Crystal  Symmetry  measured  Theory  Remark  Result
monoclinic ordered Ag2Se0.5S0.5  P2_1  -  HSE06+D3  -  HSE06 bulk modulus 74 GPa; shear modulus calculated with the HSE06 hybrid functional 14 GPa; HSE06 Young's modulus 38 GPa; v_m 1.47 km s⁻¹; G_min 8.0 GPa
CdMn2UO6  R3  -  hybrid DFT (HSE06)  -  HSE06 bulk modulus 132 GPa; shear modulus calculated with the HSE06 hybrid functional 35 GPa; HSE06 Young's modulus 95 GPa
Th4AuAs3  Pm-3m  -  hybrid DFT (HSE06)  -  HSE06 bulk modulus 105 GPa; shear modulus calculated with the HSE06 hybrid functional 52 GPa; HSE06 Young's modulus 134 GPa
VWO4  Cmmm  -  hybrid DFT (HSE06)  relaxed again to a c axis 9% shorter than its try's  HSE06 bulk modulus 254 GPa; shear modulus calculated with the HSE06 hybrid functional 117 GPa; HSE06 Young's modulus 305 GPa
rhombohedral ScTiN2  R-3m  -  hybrid DFT (HSE06)  -  HSE06 bulk modulus 264 GPa; shear modulus calculated with the HSE06 hybrid functional 200 GPa; HSE06 Young's modulus 480 GPa
orthorhombic calcium scandate  Cmcm  -  hybrid DFT (HSE06)  -  HSE06 bulk modulus 160 GPa; shear modulus calculated with the HSE06 hybrid functional 89 GPa; HSE06 Young's modulus 225 GPa
tetragonal Pt2CuGa  I4/mmm  -  hybrid DFT (HSE06)  -  HSE06 bulk modulus 207 GPa; shear modulus calculated with the HSE06 hybrid functional 67 GPa; HSE06 Young's modulus 180 GPa
AlBO3  C2/c  AlBO3 (R-3c): bulk modulus 207.2 GPa (synchrotron powder XRD in a diamond anvil cell at room temperature)  hybrid DFT (HSE06)  -  HSE06 bulk modulus 267 GPa; shear modulus calculated with the HSE06 hybrid functional 190 GPa; HSE06 Young's modulus 460 GPa
cubic cuprous oxide  Pn-3m  bulk modulus 111.96 GPa (298 K, adiabatic), shear modulus 10.35 GPa (Cu2O type, Hill average from single-crystal elastic constants, ultrasonic pulse), Young's modulus 30.12 GPa (cuprite)  hybrid DFT (HSE06)  -  HSE06 bulk modulus 113 GPa; shear modulus calculated with the HSE06 hybrid functional 11 GPa; HSE06 Young's modulus 33 GPa
hexagonal RbBC7  P-6m2  -  hybrid DFT (HSE06)  -  HSE06 bulk modulus 103 GPa; shear modulus calculated with the HSE06 hybrid functional 63 GPa; HSE06 Young's modulus 158 GPa